Simulation summary

O4SiSn (Cmmm, orthorhombic), ε_[100] = +0.5%, uniaxial
functional: PBE
atomic volume: 10.3 A^3/atom

MoO6W (Pmc21, orthorhombic), +1% biaxial strain parallel to (001)
functional: rev-vdW-DF2
atomic volume: 12.8 A^3/atom

As2I2SbTa (P3m1, trigonal), at a pressure of 4 GPa
functional: PBE+D3(BJ)
atomic volume: 24.4 A^3/atom

Cr2SeTe (P4mm, tetragonal), ε_[100] = +0.8%, uniaxial
functional: LDA
atomic volume: 19.1 A^3/atom

cubic Mn3Ga (Fm-3m), +4.5% uniaxial strain along [110]
functional: PBEsol
atomic volume: 11.8 A^3/atom

AlGaP2 (R3m, rhombohedral), -0.75% biaxial strain parallel to (11-20)
functional: GFN1-xTB (tight binding)
atomic volume: 21.7 A^3/atom

LaLuMgO4 (I4mm, tetragonal), at a pressure of 4.5 GPa
functional: MACE-MPA-0 (machine-learned potential)
atomic volume: 12.3 A^3/atom

MgW2 (Fd-3m, cubic)
functional: PBE
atomic volume: 18.3 A^3/atom

AlGa2In3N6 (Amm2, orthorhombic)
functional: PET-OMAD-S (machine-learned potential)
atomic volume: 11.0 A^3/atom

MnSb (P63/mmc, hexagonal), starting from the P63/mmc structure
functional: PBEsol
atomic volume: 18.8 A^3/atom
measured: volume = 21.26 Å³/atom (diffraction)

half-Heusler ScAuSn (F-43m)
functional: WC
atomic volume: 22.1 A^3/atom
measured: volume = 22.04 Å³/atom (diffraction)

Mg2O5Zn3 (Imm2, orthorhombic), +3.6% biaxial strain parallel to (010)
functional: PBEsol
atomic volume: 12.4 A^3/atom

Cs2CuNbSe4 (Fddd, orthorhombic), ε_[001] = +4.5%, uniaxial
functional: PET-OMat-S (machine-learned potential)
atomic volume: 36.5 A^3/atom
measured: unstrained Cs2CuNbSe4 (Fddd): volume = 33.39 Å³/atom (293 K, diffraction)

Ba2O6TiZr (Fm-3m, cubic), +1.5% biaxial strain parallel to (001)
functional: SCAN
atomic volume: 14.0 A^3/atom

CaMg4Y (P-6m2, hexagonal)
functional: PET-OMat-S (machine-learned potential)
atomic volume: 26.9 A^3/atom

MnCoSn2O6 (R3), -2.4% biaxial strain in the (0001) plane
functional: MACE-MPA-0 (machine-learned potential)
atomic volume: 11.9 A^3/atom

cubic perovskite CdF3Rb
functional: PBEsol
atomic volume: 17.2 A^3/atom

rock-salt HfC (Fm-3m)
functional: PBEsol
atomic volume: 12.2 A^3/atom

Ga5In3Se5Te3 (P3m1, trigonal), -1.5% biaxial strain parallel to (0001)
functional: PET-OMat-S+D3(BJ) (machine-learned potential)
atomic volume: 27.7 A^3/atom

Ga2Ni3Sb2 (C2/m, monoclinic), ε_[100] = +1.5%, uniaxial
functional: PET-OMat-S (machine-learned potential)
atomic volume: 17.2 A^3/atom

fluorite-type Al2Cu, +3% biaxial strain parallel to (001)
functional: PET-OMat-S (machine-learned potential)
atomic volume: 16.6 A^3/atom
measured: unstrained Al2Cu (I4/mcm): volume = 14.96 Å³/atom (diffraction)

Mo3Te8W (Pmm2, orthorhombic)
functional: rev-vdW-DF2
atomic volume: 25.4 A^3/atom

MgCd2S3 (Immm)
functional: PBEsol
atomic volume: 19.0 A^3/atom

AlGaN2 (R3m, rhombohedral), ε_[11-20] = -0.75%, uniaxial
functional: SevenNet-0+D3(BJ) (machine-learned potential)
atomic volume: 10.9 A^3/atom

3R-WS2 (R3m), -4.5% biaxial strain in the (0001) plane
functional: PBE+D3(BJ)
atomic volume: 16.2 A^3/atom
measured: unstrained WS2 (R3m): volume = 17.74 Å³/atom (diffraction)

MoW2Zr (P2/m, monoclinic)
functional: EAM (force field)
atomic volume: 17.0 A^3/atom

GeO8Si3 (C2/m, monoclinic)
functional: PBEsol
atomic volume: 8.2 A^3/atom

rock-salt SSr
functional: r2SCAN
atomic volume: 27.7 A^3/atom
measured: volume = 27.27 Å³/atom (diffraction)

Ba2LaNbO6 (P4/mmm, tetragonal)
functional: SevenNet-0 (machine-learned potential)
atomic volume: 17.0 A^3/atom
measured: Ba2LaNbO6 (C2/m): volume = 15.61 Å³/atom (300 K, diffraction)

ScBN2 (P3m1)
functional: PET-OMat-S (machine-learned potential)
atomic volume: 10.3 A^3/atom

Co2Fe3Pt (P2/m, monoclinic)
functional: PBE
atomic volume: 12.4 A^3/atom

Ru5Ti3 (Im-3m, cubic)
functional: SevenNet-l3i5 (machine-learned potential)
atomic volume: 14.6 A^3/atom